Computed values

rev-vdW-DF2 predicts that tolbachite (CuCl2) (C2/m) has a mean interlayer d-spacing of 5.669 Å.
B1WC gives Fe<sub>Si</sub> (site 1 of 2) in B<sub>3</sub>Si (#74) (1-in-8 replacement) (remark: doubtful: the k-points may have missed a band edge, or a crossing of bands) a calculated width of the largest electronic gap close to E<sub>F</sub> of 0.839 eV and a calculated energy of the lowest unoccupied state relative to the highest occupied state of 0.839 eV. Experimentally, undoped B3Si (Imma) has a band gap of 2.0 eV (diffuse reflectance).
MACE-MPA-0+D3(BJ) (machine-learned potential) predicts that As<sub>Se</sub> (site 2 of 2) in ordered WS<sub>0.5</sub>SeTe<sub>0.5</sub> (#156) (1-in-8 replacement) has a ΔE<sub>sub</sub> of 1.1 eV.
DFT-PBEsol predicts that a slab cut parallel to the (110) plane of GaNbHf<sub>2</sub> (roughly 7 Å in thickness, outermost Ga sites occupied by Zn) has an average nearest-neighbor distance of 2.835 Å, an out-of-plane distance between the outermost atoms of 4.895 Å and a nearest-neighbour separation between a substitutional atom and the host film of 2.908 Å.
DFT-r2SCAN gives RuZr<sub>6</sub>Te<sub>2</sub> (#189) an elastic constant C<sub>33</sub> of 185.1 GPa, an elastic constant C<sub>44</sub> of 72.36 GPa, a Poisson's ratio from the Hill-averaged bulk and shear moduli of 0.283, a longitudinal sound speed in the polycrystalline material of 5.135 km/s, an aggregate shear-wave velocity V<sub>S</sub> of 2.824 km/s and an elastic Debye temperature θ<sub>D</sub> of 336.0 K.
DFT-r2SCAN gives a neutral Li interstitial in Zn5Se2Te3 (Imm2) (30-atom cell) a maximum displacement of a host atom from its unrelaxed position of 0.131 Å.
DFT-PBEsol predicts that a (1 0 0)-oriented CdK<sub>2</sub>GeSe<sub>4</sub> surface (#121) (4.0 Å thick film) has a calculated min. direct gap of 2.240 eV.
SevenNet-0 (machine-learned potential) gives Rh<sub>7</sub>Nb<sub>3</sub> (#12) a bulk modulus B<sub>0</sub> of 231 GPa.
BEEF-vdW gives a sheet of HfSeHBr (R3m) (2 layers) a calculated min. direct gap of 1.115 eV.
HISS predicts that a (0 1 0)-oriented Sn<sub>5</sub>CdSe<sub>6</sub> surface (#12) (18.8 Å thick film) has an electron affinity χ of 4.3 eV.
PET-OMat-S (machine-learned potential) predicts that In<sub>Zn</sub> in ordered Mg<sub>0.25</sub>Cd<sub>0.25</sub>Zn<sub>0.5</sub>Te (#38) (1-in-8 replacement) has a ΔE<sub>sub</sub> of 0.6 eV.
PET-OMAD-S (machine-learned potential) gives the (100) surface of CrB-type VB (Cmcm) (7.5 Å film) an E<sub>surf</sub> of 4.3 J/m^2.
r2SCAN+SOC gives AuPtNb<sub>10</sub> (#2) an average DOS within approximately ±0.4 eV of the Fermi level of 0.835 states/eV per atom.
rev-vdW-DF2 gives PtSn<sub>2</sub>Se<sub>4</sub>S<sub>2</sub> (#12) a calculated bandgap of 0.4 eV.
r2SCAN+D3(BJ) gives a sheet of TaSn3S6Se2 (Pm) (1 layer) an average DOS within approximately ±0.2 eV of the Fermi level of 0.144 states/eV per atom.
DFT-HSE06 predicts that Cd<sub>Mg</sub> in Co<sub>4</sub>Mg<sub>3</sub>Si<sub>4</sub> (#217) (1-in-12 replacement) has a ΔE<sub>sub</sub> of 0.8 eV.
DFT-PBEsol predicts that Ti<sub>Nb</sub> (next to 2 As and 4 P) in ordered Ta<sub>0.5</sub>Nb<sub>0.5</sub>As<sub>0.5</sub>P<sub>0.5</sub> (#1) (1-in-12 replacement) has a ΔE<sub>sub</sub> of -0.2 eV.
DFT-r2SCAN gives a (0 0 1)-oriented Pd<sub>2</sub>Ca<sub>5</sub> surface (#15) (7.6 Å thick film) an average DOS within approximately ±0.2 eV of the Fermi level of 0.578 states/eV per atom.
DFT-HSE06 predicts that a (1 1 1)-oriented NiRh<sub>3</sub> surface (#221) (10.7 Å thick film) (remark: doubtful) has an E<sub>vac</sub> − E<sub>F</sub> of 4.7 eV.
DFT-r2SCAN predicts that SnPdS (#29) has an isotropic shear modulus μ (Hill approximation) of 50.65 GPa, an aggregate Young's modulus Y (VRH) of 130.8 GPa, a Poisson's ratio from the Hill-averaged bulk and shear moduli of 0.291, a longitudinal sound speed in the polycrystalline material of 4.866 km/s and an aggregate shear-wave velocity V<sub>S</sub> of 2.642 km/s.
r2SCAN0 predicts that a neutral As vacancy in Cs4Au2AsBi (Amm2) (32-atom cell) has a largest single-site spin moment (m<sub>max</sub>) of 0.028 μB.
TM gives Bi<sub>2</sub>Sn<sub>2</sub>Ca (#166) (remark: doubtful: it includes the strain energy of another functional's geometry) an E<sub>f</sub> of -0.3 eV/atom.
DFT-HSE06 gives Pb substituting for Pt in PtN2 (Pa-3) (1 in 16) (remark: doubtful: it includes the strain energy of another functional's geometry) a ΔE<sub>sub</sub> of 3.4 eV.
DFT-r2SCAN gives a slab cut parallel to the (110) plane of PtFeSc<sub>2</sub> (thickness ≈ 11 Å) a magnetic moment of 0.4 μB/atom.
DFT-r2SCAN predicts that a neutral Y vacancy in Y2PdGa7 (P-4m2) (30-atom cell) has a mean outward NN displacement Δr around the defect of -0.007 Å and a maximum displacement of a host atom from its unrelaxed position of 0.118 Å.
DFT-r2SCAN gives the (010) surface of ZrTe2 (C2/m) (5.8 Å film) an E<sub>vac</sub> − E<sub>F</sub> of 4.6 eV.
DFT-PBEsol predicts that Sc<sub>5</sub>GeSe<sub>3</sub>S<sub>2</sub> (#8) has a calculated bandgap of 0.0 eV.
DSH predicts that LiNbO3-type TiZnO<sub>3</sub> (#161) has a calculated width of the largest electronic gap close to E<sub>F</sub> of 5.639 eV and a calculated energy of the lowest unoccupied state relative to the highest occupied state of 5.639 eV. Measurements on TiZnO3 (R-3) find a band gap of 3.1 eV.
DFT-PBEsol gives a (1 1 0)-oriented Pt<sub>4</sub>Rh<sub>4</sub>V surface (#139) (17.3 Å thick film) an E<sub>vac</sub> − E<sub>F</sub> of 5.3 eV.
DFT-r2SCAN gives P<sub>i</sub>[0] in ordered AlP<sub>0.8</sub>Sb<sub>0.2</sub> (#8) (30-atom host supercell, chemical potentials taken from the elemental phases) an E<sub>form</sub> of 3.0 eV.
DFT (LDA) predicts that Ga<sub>Al</sub>[0] (site 1 of 4) in ordered In<sub>0.125</sub>Ga<sub>0.375</sub>Al<sub>0.5</sub>P (#160) (48-atom host supercell, chemical potentials taken from the elemental phases) (remark: doubtful: it includes the strain energy of another functional's geometry) has an E<sub>form</sub> of 0.5 eV.
r2SCAN+SOC predicts that a (1 1 1)-oriented ordered W<sub>0.5</sub>Mo<sub>0.5</sub> surface (#227) (7.3 Å thick film) has an E<sub>vac</sub> − E<sub>F</sub> of 4.3 eV.